DFT results

WC predicts that TiIn₆ (No. 225) has a volume of 23.5 Å³/atom. SevenNet-0 (machine-learned potential) predicts that TlHGeF₆ (No. 1) has a volume of 16.8 Å³/atom. DFT (PBEsol) predicts that Li₂Ca₂BrCl₅ (No. 1) has a volume of 23.4 Å³/atom. r2SCAN meta-GGA gives In3Al2P2As3 (R3m) (+1% biaxial strain in the (0001) plane) a volume of 25.5 Å³/atom. HSE06 hybrid DFT predicts that stannite-type Cu₂CoSiS₄ (remark: not the ground state) has a volume of 18.1 Å³/atom. Measurements on it find a volume of 17.87 Å³/atom (diffraction). r2SCAN+D4 gives InGa₃N₄ (No. 160) a volume of 12.3 Å³/atom. r2SCAN+rVV10 gives lead hafnium oxide (No. 12) a volume of 15.0 Å³/atom. When PbHfO3 (Pbam) is measured, the volume is 14.10 Å³/atom (100 K, diffraction). rev-vdW-DF2 predicts that copper diselenide (No. 194) has a volume of 21.4 Å³/atom. In the lab, CuSe2 (Pnnm) shows a volume of 19.43 Å³/atom (diffraction). DFT (PBEsol) gives Nb₃W₂Mo₄ (No. 164) a volume of 16.0 Å³/atom. GFN1-xTB (tight binding) predicts that 2H-aluminum monophosphide (+0.8% biaxial strain in the (0001) plane) has a volume of 21.8 Å³/atom. DFT (PBEsol) predicts that YbPdCu₄ (No. 216) has a volume of 13.9 Å³/atom. DFT (PBEsol) gives SnCd3Te4 (I-42m) a volume of 36.8 Å³/atom. r2SCAN meta-GGA predicts that Al₅N₂As₂Sb (No. 160) has a volume of 18.4 Å³/atom. MACE-MPA-0+D3(BJ) (machine-learned potential) predicts that Sn₂TiS₂Se₄ (No. 164) (+3% biaxial strain in the (0001) plane) has a volume of 24.1 Å³/atom. r2SCAN meta-GGA predicts that GeSi₂ (No. 156) (-2.4% uniaxial strain along [0001]) has a volume of 20.5 Å³/atom. CHGNet 0.3.0 (machine-learned potential) gives Cr3Ge (Pm-3n) (-1.5% biaxial strain in the (111) plane) a volume of 12.0 Å³/atom. PET-OMat-S (machine-learned potential) predicts that GaAl₂N₃ (No. 186) (+1% biaxial strain in the (0001) plane) has a volume of 11.2 Å³/atom. r2SCAN meta-GGA predicts that BaCuInSn (R3m) has a volume of 28.9 Å³/atom. r2SCAN+D3(BJ) gives InNbO4 (Pnc2) (-1.2% biaxial strain in the (001) plane) a volume of 11.9 Å³/atom. Experimentally, unstrained InNbO4 (P2/c) has a volume of 11.96 Å³/atom (diffraction). HSE06+D3(BJ) predicts that SbS₂ (No. 5) has a volume of 22.1 Å³/atom. r2SCAN+D3(BJ) predicts that In4N3As (P3m1) has a volume of 18.0 Å³/atom. rev-vdW-DF2 predicts that CdSnAsSb (No. 8) has a volume of 33.0 Å³/atom. PET-MAD-S 1.6 (machine-learned potential) predicts that RaPbSO₆ (No. 149) has a volume of 15.1 Å³/atom. Stillinger-Weber (force field) predicts that zinc-blende cadmium monosulfide (No. 216) (+3% biaxial strain in the (111) plane) has a volume of 26.0 Å³/atom. Experimentally, unstrained CdS (F-43m) has a volume of 24.81 Å³/atom (diffraction).